Simulation summary

With r2SCAN+rVV10, we obtain for ordered In0.2Al0.8N (space group R-3m) a theoretical smallest direct gap of 3.830 eV. Experimentally, In0.2Al0.8N (alloy, P63mc) has a band gap of 4.44 eV (film, in the basal plane, 300 K, spectroscopic ellipsometry).
Calculations on Pb3GeS3Se (space group R3m) (using the Pb3SnS3Se cell parameters) with HSE06 yield a theoretical smallest direct gap of 1.050 eV.
Calculations on CaPdF6 (calcium palladium fluoride) (space group Fm-3m) with GW (G0W0@r2SCAN) yield a theoretical smallest direct gap of 6.387 eV.
Calculations on CdZn5Se6 (cadmium zinc selenide) (space group P-4m2) with DD-r2SCANH yield a theoretical smallest direct gap of 2.561 eV. When CdZn5Se6 (alloy, F-43m) is measured, the band gap is 2.43 eV (295 K, free-exciton photoluminescence).
With LDA, we obtain for La3CuSnSe7 (space group P63) (+1.2% biaxial strain in the (0001) plane) a theoretical smallest direct gap of 1.373 eV.
With PBEsol+D3(BJ), we obtain for GaAlB2N4 (space group Amm2) (+1.6% biaxial strain in the (001) plane) a theoretical smallest direct gap of 2.994 eV.
Calculations on Cs2H2S (space group I4/mmm) (using the Rb2H2S cell parameters) with LDA yield a theoretical smallest direct gap of 2.813 eV.
With GW (G0W0@r2SCAN), we obtain for BaSi2 (space group P4332) (+0.5% uniaxial strain along [001]) (remark: doubtful) a theoretical smallest direct gap of 0.335 eV. Experimentally, BaSi2 (Pnma) has a smallest direct gap of 1.39 eV (film, 500 nm, 295 K, direct absorption edge from photocurrent spectrum).
Calculations on ordered GaSe0.5S0.5 (space group Cm) with rev-vdW-DF2 yield a theoretical smallest direct gap of 1.490 eV.
Calculations on ScAl2Ga2N5 (scandium aluminum gallium nitride) (space group R3m) with MN12-SX yield a theoretical smallest direct gap of 3.793 eV.
With GW (G0W0@r2SCAN), we obtain for GeAs2Te4 (space group R-3m) (-1.2% biaxial strain parallel to (0001)) a theoretical smallest direct gap of 0.545 eV.
Calculations on SrMgPO4F (space group C2/c) with PBEsol yield a theoretical smallest direct gap of 5.485 eV.